First-principles data

In experiments on bulk ZrN (phase not stated), the band gap is 0 eV (metallic, no gap).
Q: What does PBEsol give for the zirconium mononitride(11-20) surface [P63/mmc, hexagonal] (11.1 Å film)?
A: The calculated band gap is 0.00 eV.

Task: estimate the r2SCAN+D3(BJ) result for a sheet of W2Mo3S3Se7 [Cm] (1 layer).
Answer: energy of formation -0.72 eV/atom

Q: What does rSCAN give for intermetallic Mg3Au [P63/mmc, hexagonal]?
A: The density of states within about 0.2 eV of the Fermi level is 0.291 states/eV per atom.

Task: estimate the PBEsol result for V substituting for W in WReO6 [P4/mmm] (1 in 4) (remark: doubtful).
Answer: density of states within about 0.4 eV of the Fermi level 0.156 states/eV per atom

Task: estimate the PBEsol+SOC result for MoTi3ZrHfN6 [Cm, monoclinic] (remark: doubtful: it includes the strain energy of another functional's geometry).
Answer: energy of formation -1.64 eV/atom

Experimentally, MoSeS (Janus 1H monolayer, P3m1) has an optical gap of 1.75 eV (monolayer, 77 K, photoluminescence).
Task: estimate the PBE0@PBE result for molybdenum sulfide selenide [P-3m1, trigonal].
Answer: calculated widest gap near the Fermi level 1.734 eV and calculated gap between filled and empty levels 1.734 eV

Task: estimate the mBJ result for LuYSiGeO7 [P1, triclinic] (remark: doubtful).
Answer: hole mass (harmonic mean over directions) 4.481 m_e

In the lab, ZnSnO3 (R3c) shows a band gap of 3.4 eV.
Task: estimate the PBEsol result for LiNbO3-type ZnSnO3 [R3c].
Answer: calculated widest gap near the Fermi level 1.199 eV and calculated gap between filled and empty levels 1.199 eV

Q: What does PBE give for the titanium hafnium tin sulfide Ti2HfSnS8 [C222, orthorhombic] (remark: doubtful)?
A: The mean electron mass is 0.38 m_e.

Q: What does PBE+D3(BJ) give for a 2D sheet of vanadium tin sulfide VSnS4 [C2/m, monoclinic] (1 layer)?
A: The cleavage energy is 0.43 J/m2.

Task: estimate the HSE06 result for a (010)-oriented surface of indium gallium aluminum phosphide In2Ga2AlP5 [Imm2, orthorhombic] (6.0 Å film).
Answer: electron affinity 4.78 eV

Q: What does LAK give for B2NP [R3m, rhombohedral] (remark: doubtful: it includes the strain energy of another functional's geometry)?
A: The energy of formation is -0.29 eV/atom.

Task: estimate the r²SCAN result for the (001) surface of Nb2VSi6 [C222] (13.0 Å film).
Answer: work function 3.83 eV

Q: What does PBEsol give for Ga2Tl2Te3Se [Fmm2, orthorhombic]?
A: The volume is 28.6 Å³/atom.

Q: What does r²SCAN give for ZrSrBaGeO6 [F-43m, cubic]?
A: The lattice constant a is 8.016 Å.

Task: estimate the PBEsol result for Ni2GeSi [Pmc21].
Answer: lattice constant a 3.425 Å, lattice constant b 5.626 Å, lattice constant c 5.178 Å, density 7.262 g/cm³, mean distance to the nearest neighbour 2.292 Å and shortest distance between two atoms 2.268 Å